DFT results

HSE06@PBE gives the (110) facet of NaRbF2 (No. 123) (d_slab = 5.3 Å) an electron affinity of 0.83 eV. r2SCAN meta-GGA gives the (010) facet of Pd2SiGe (No. 26) (d_slab = 12.3 Å) a work function φ of 4.32 eV. PET-OMat-S (machine-learned potential) gives the (100) facet of columbite TiO2 (d_slab = 4.5 Å) a surface energy γ of 0.99 J m-2. In the lab, TiO2 (rutile, P42/mnm) shows a mean surface energy of 2.2 J/m² (calorimetry). DFT (PBEsol) predicts that the (001) facet of AuHf2 (No. 139) (d_slab = 5.8 Å) has a surface energy γ of 2.87 J m-2. r2SCAN meta-GGA predicts that the (0001) facet of Zr3C2 (No. 167) (d_slab = 10.7 Å) has a mean nearest-neighbor separation of 2.261 angstrom, a distance between the top and bottom atomic planes of the slab of 7.863 angstrom and a shortest interatomic contact of 2.205 angstrom. DFT (PBE) gives the (10-10) facet of Al2GaInO6 (No. 164) (d_slab = 11.0 Å) (remark: doubtful: it includes the strain energy of another functional's geometry) a surface energy γ of 0.95 J m-2. r2SCAN meta-GGA gives CaSrPCl (No. 123) a volume of 27.2 Å³ per atom. optB86b-vdW predicts that a neutral Al vacancy in ZnAl (R-3m) (50-atom cell, Zn-rich) (remark: doubtful: it includes the strain energy of another functional's geometry) has a ΔE_f of 0.68 eV. r2SCAN meta-GGA gives the (100) facet of AlFe2B2 MAB phase (d_slab = 4.3 Å) a density of states within about 0.2 eV of the Fermi energy of 0.493 states/eV per atom, a spin polarisation near the Fermi level of -27.99 % and a maximum local spin moment of 2.095 Bohr magnetons. r²SCAN+rVV10 gives a film with its surfaces parallel to the (100) planes of TiSi (ca. 7 Å thick) a work function φ of 3.98 eV. r2SCAN meta-GGA gives a neutral O vacancy defect (VO) (site 3 of 3) in TiSr2O4 (No. 71) ((100) biaxial strain ε = -0.75%, 35-atom cell, relative to the pure elements) (remark: doubtful) a ΔE_f of 6.16 eV. DFT (PBEsol) predicts that TiSiN2O (No. 9) has a lowest optical phonon frequency at Γ (imaginary shown as negative) of 142.9 cm^-1. DFT (PBEsol) predicts that the (0001) facet of low quartz (SiO2) (d_slab = 9.1 Å) has a VBM depth below vacuum of 8.38 eV. Measurements on SiO2 (amorphous) find an ionisation energy of 9.4 eV. rVV10 predicts that a sheet of γ-GaSe (R3m) (3 layers) has a calculated minimum vertical band gap of 0.870 eV. In the lab, GaSe (R3m) shows a band gap of 3.5 eV (film, doped, 1 layer, 77 K, Scanning tunnelling spectroscopy). DFT (PBE) gives the (110) facet of ZrHfN2 (No. 123) (d_slab = 6.9 Å) a work function φ of 2.30 eV. DFT-LDA gives a Sn substitutional on Sb (SnSb) in RuLi2Sb2 (No. 63) (25% Sn doping) a density of states within about 0.4 eV of the Fermi energy of 0.564 states/eV per atom.